DFT results

CoNiGeSi (space group Pmn2₁, orthorhombic), under uniaxial strain of -0.75% in the [100] direction by CHGNet 0.3.0 (machine-learned potential) -> volume per atom 12.7 Å³ per atom
TaP (space group I41md), +3.38% shear strain between [100] and [001] by DFT (PBEsol) (remark: without LO-TO splitting) -> ω_max(Γ) 413 1/cm; vs measured: unstrained TaP (non-centrosymmetric body-centred tetragonal (NbAs type), I41md): highest zone-centre phonon = 410.9 cm⁻¹ (single crystal, 300 K, polarized micro-Raman)
Al3As2Sb (space group I-4m2), -1% biaxial strain in the (001) plane by DFT (PBE) (remark: without LO-TO splitting) -> ω_max(Γ) 364 1/cm
RbZn₄As₃ (space group P4/mmm, tetragonal) by DFT (r2SCAN) -> calculated electronic band gap 0.30 eV; vs measured: band gap = 0.58 eV (polycrystal, Arrhenius fit of intrinsic resistivity above 595 K)
IrAl₃ (space group P6₃/mmc, hexagonal) by rSCAN (remark: doubtful: it includes the strain energy of another functional's geometry) -> E_form -0.76 eV atom⁻¹
Mg₃CuO₄ (space group Pm3̄m, cubic) by DFT-LDA -> incompressibility 181 GPa
ordered Sn₀.₃Si₀.₂Ge₀.₅ (space group R3m, rhombohedral) by revPBE+D3(BJ) -> density of states N(E) averaged over approximately EF ± 0.2 eV 0.060 states/eV per atom
K₂TaNbO₆ (space group R3m, rhombohedral), (0001) biaxial strain, ε = -1.5% by DFT (PBE) (remark: doubtful) -> hole effective mass (harmonic mean over directions) 1.468 m₀
sodium antimonate (NaSbO₃) (space group P4/mbm, tetragonal), pressure: 8 GPa by DFT-LDA -> volume per atom 10.8 Å³ per atom; vs measured: NaSbO3 (R-3) at ambient pressure: volume = 12.92 Å³/atom (diffraction)
Rb₂BiPb₃ (space group R3̄m, rhombohedral) by DFT (PBE) (remark: doubtful) -> density of states N(E) averaged over approximately EF ± 0.2 eV 0.512 states/eV per atom
TiC2O6 (space group C222) by DFT (r2SCAN) -> E_form -1.61 eV atom⁻¹
Cs2CuInBr6 (space group I4/mmm), +1.5% biaxial strain in the (110) plane by PBE+D3 -> hole effective mass (harmonic mean over directions) 0.977 m₀